[rev-vdW-DF2] tetragonal V5Si3: net magnetization = 0.00 μ_B/atom
[RPBE] BaHo2ZnO5 in Pnma: ion-clamped dielectric constant = 4.49
[SCAN] Cs2ZnSn3Se8 in P212121: a-axis length = 7.884 angstrom, unit cell dimension b = 13.015 angstrom, lattice parameter c = 18.654 angstrom [experimental value: a = 7.815, b = 12.653, c = 18.375 Å (293 K, diffraction, on the paper's own axes)]
[r2SCAN meta-GGA] LiGaO2 in Pna2_1: bulk modulus B = 98 GPa
[B3LYP] fluorite-type TbO2, 4f electrons treated as valence: a-axis length = 5.282 angstrom [experimental value: a = 5.21 Å (CaF2 type (C1))]
[DFT (PBEsol)] Tb4GaSbS9 in Aea2: average volume per atom = 21.2 Å^3/atom [experimental value: volume 21.94 Å³/atom (293 K, diffraction)]
[r2SCAN+D4] spinel Sn3N4 in Fd-3m: rigidity modulus μ of the isotropic aggregate = 109 GPa, Young's modulus of a randomly oriented polycrystal = 274 GPa, aggregate Poisson's ratio = 0.262, single-crystal elastic constant C11 = 288 GPa, single-crystal elastic constant C12 = 144 GPa, single-crystal elastic constant C13 = 144 GPa [experimental value: shear modulus 64 GPa (γ, spinel, nanoindentation)]
[DFT (PBEsol)] AlVTe2O8 in P2_1/c: heat of formation = -1.87 eV atom⁻¹
[revTPSS] Heusler Ni2TiGa in Fm-3m: average volume per atom = 12.3 Å^3/atom [experimental value: volume 12.71 Å³/atom (diffraction)]
[r2SCANh] Cs2ZnGe3S8 in P21/c (remark: it relaxed far from the starting structure): heat of formation = -0.88 eV atom⁻¹
[HSE06 hybrid DFT] bromellite (BeO): rigidity modulus μ of the isotropic aggregate = 167 GPa, Young's modulus of a randomly oriented polycrystal = 402 GPa, aggregate Poisson's ratio = 0.206, single-crystal elastic constant C11 = 464 GPa, single-crystal elastic constant C12 = 128 GPa, single-crystal elastic constant C13 = 91.4 GPa [experimental value: shear modulus 162 GPa (bromellite, isotropic average), Young's modulus 310 GPa (ceramic), Poisson's ratio 0.26 (ceramic, 99.5% BeO), C11 470 GPa (bromellite, 298 K), C12 125 GPa (from X-ray data), C13 88.5 GPa (hexagonal)]
[r2SCAN+rVV10] gamma-InSe: cohesive energy E_coh = 3.33 eV atom⁻¹
[r2SCAN+rVV10] perovskite NaMnF3: a-axis length = 5.730 angstrom, unit cell dimension b = 7.905 angstrom, lattice parameter c = 5.459 angstrom [experimental value: a = 5.747, b = 8.004, c = 5.548 Å (diffraction, on the paper's own axes)]
[vdW-DF2] Heusler Ni2HfSn: average volume per atom = 16.6 Å^3/atom [experimental value: volume 15.19 Å³/atom (diffraction)]
[MS2] Na2Zn3(SeO3)4 in C2/c: heat of formation = -1.22 eV atom⁻¹
[HSE06 hybrid DFT] Hf2Au in I4/mmm: average volume per atom = 20.5 Å^3/atom [experimental value: volume 20.19 Å³/atom (diffraction)]
[optB86b-vdW] BaV2O5(SeO3) in Pnma: average volume per atom = 14.0 Å^3/atom [experimental value: volume 14.02 Å³/atom (296 K, diffraction)]
[G0W0 from r2SCAN, plus r2SCAN's shift by spin-orbit coupling] c-Zr3N4 in I-43d, on the r2SCAN structure: theoretical minimum direct band gap = 1.45 eV [experimental value: band gap 1.6 eV (cubic Th3P4 type, direct; spectroscopy combined with theory, soft X-ray spectroscopy)]
[revPBE+D3] Ca2CuO3 in Immm: rigidity modulus μ of the isotropic aggregate = 67.4 GPa, Young's modulus of a randomly oriented polycrystal = 170 GPa, aggregate Poisson's ratio = 0.257, single-crystal elastic constant C11 = 180 GPa, single-crystal elastic constant C12 = 32.3 GPa, single-crystal elastic constant C13 = 43.0 GPa
[revPBE] β-CoAl: bulk modulus B = 173 GPa [experimental value: bulk modulus 162 GPa]
[DFT-LDA] AlSb in F-43m: rigidity modulus μ of the isotropic aggregate = 30.3 GPa, Young's modulus of a randomly oriented polycrystal = 77.1 GPa, aggregate Poisson's ratio = 0.272, single-crystal elastic constant C11 = 84.4 GPa, single-crystal elastic constant C12 = 42.5 GPa, single-crystal elastic constant C13 = 42.5 GPa [experimental value: shear modulus 32.5 GPa (isotropic average), Young's modulus 83 GPa (polycrystal, 298 K), Poisson's ratio 0.268 (isotropic average of measured elastic constants), C11 89.39 GPa (sphalerite, 300 K, ultrasonic wave propagation), C12 43.41 GPa (zinc blende, 300 K)]
[r2SCAN+U+rVV10] CdI2-type VCl2 in P-3m1: average volume per atom = 21.5 Å^3/atom
[revPBE] auricupride (Cu3Au): average volume per atom = 13.8 Å^3/atom [experimental value: volume 13.08 Å³/atom (diffraction)]
[revTPSS] Ti2GeC MAX phase in P63/mmc: rigidity modulus μ of the isotropic aggregate = 118 GPa, Young's modulus of a randomly oriented polycrystal = 286 GPa, aggregate Poisson's ratio = 0.217, single-crystal elastic constant C11 = 307 GPa, single-crystal elastic constant C12 = 80.7 GPa, single-crystal elastic constant C13 = 107 GPa